Calculated properties

Q: What does PBEsol+SOC give for calcium iron niobium oxide (Ca₃FeNb₂O₉) (space group P-3m1, no. 164)?
A: The magnetic moment per atom is 0.3 μB/atom.

Task: estimate the GGA-PBEsol result for Co6Ag (space group C2/m).
Answer: magnetic moment per atom 1.4 μB/atom

Task: estimate the BLYP result for gamma-manganese monosulfide (space group P6₃mc, no. 186) (parallel spins).
Answer: magnetic moment per atom 2.5 μB/atom

Task: estimate the PBEsol+SOC result for manganese iridium germanide (MnIr₂Ge) (space group Fm-3m, no. 225) (in the unit cell of ZnIr₂Ge).
Answer: magnetic moment per atom 1.2 μB/atom

Q: What does GGA-PBEsol give for fergusonite gadolinium orthoniobate (biaxially strained by +1% in the (001) plane)?
A: The magnetic moment per atom is 1.2 μB/atom.

Task: estimate the r2SCAN+rVV10 result for cobalt platinum nickel silicide (Co₂PtNiSi₄) (space group Amm2, no. 38).
Answer: magnetic moment per atom 0.1 μB/atom

Task: estimate the r²SCAN result for intermetallic Fe₃Sn (space group P6₃/mmc, no. 194) (in the unit cell of Fe₃Ga).
Answer: magnetic moment per atom 1.7 μB/atom
In the lab, Fe3Sn (P63/mmc) shows a net moment of 1.7 μB/atom (at 2 K, by SQUID magnetometry, on a single crystal).

Task: estimate the GGA-PBEsol result for MoCrIr6 (space group P4/mmm) (-4.5% uniaxial strain along [100], other dimensions held).
Answer: magnetic moment per atom 0.2 μB/atom

Q: What does GGA-PBEsol give for intermetallic MgHf₂Ni₉ (space group P4/mmm, no. 123) (biaxially strained by +0.8% in the (001) plane)?
A: The magnetic moment per atom is 0.1 μB/atom.

Task: estimate the PBE0 result for calcium manganese oxide (Ca₂MnO₃) (space group Immm, no. 71).
Answer: magnetic moment per atom 0.0 μB/atom

Q: What does PBE0-1/3 give for intermetallic SrMnGa₃ (space group Pm-3m, no. 221)?
A: The magnetic moment per atom is 0.0 μB/atom.

Q: What does v2-sregTM give for MnFe3Si4 (space group R3) (+1.6% biaxial strain in the (0001) plane)?
A: The magnetic moment per atom is 0.1 μB/atom.

Task: estimate the r²SCAN result for iron thallium oxide (Fe₂TlO₃) (space group Cmcm, no. 63).
Answer: magnetic moment per atom 0.8 μB/atom

Q: What does PBEsol+U+D3(BJ) give for silver copper fluoride (Ag₂CuF₄) (space group Cmce, no. 64) (biaxially strained by +0.5% in the (001) plane)?
A: The magnetic moment per atom is 0.1 μB/atom.

Q: What does N12 give for NiGeO3 (space group R-3) (R-3 order with 25% unlike pairs)?
A: The magnetic moment per atom is 0.4 μB/atom.

Task: estimate the r²SCAN result for intermetallic MnPt₆In (space group P4/mmm, no. 123) (strained +5.4% in shear between [110] and [001]).
Answer: magnetic moment per atom 0.6 μB/atom